Q: What does HSEsol give for an ordered In₀.₂₅Ga₀.₂₅Al₀.₅N(100) slab [No. 82] (thickness t = 9.1 Å)?
A: The calculated minimum direct energy gap is 1.240 eV.

Task: estimate the DFT (PBEsol) result for the (11-20) surface of Cd5S2SeTe2 [R3m] (8.7 Å film).
Answer: calculated minimum direct energy gap 1.351 eV

Q: What does r2SCAN meta-GGA give for a cubic AlP(110) slab (thickness t = 9.7 Å)?
A: The calculated minimum direct energy gap is 1.617 eV.
In the lab, bulk AlP (F-43m) shows a smallest direct gap of 3.62 eV (experimental value from Madelung's handbook).

Task: estimate the DFT-LDA result for PbS₂Sn [No. 38] (remark: doubtful).
Answer: calculated minimum direct energy gap 1.075 eV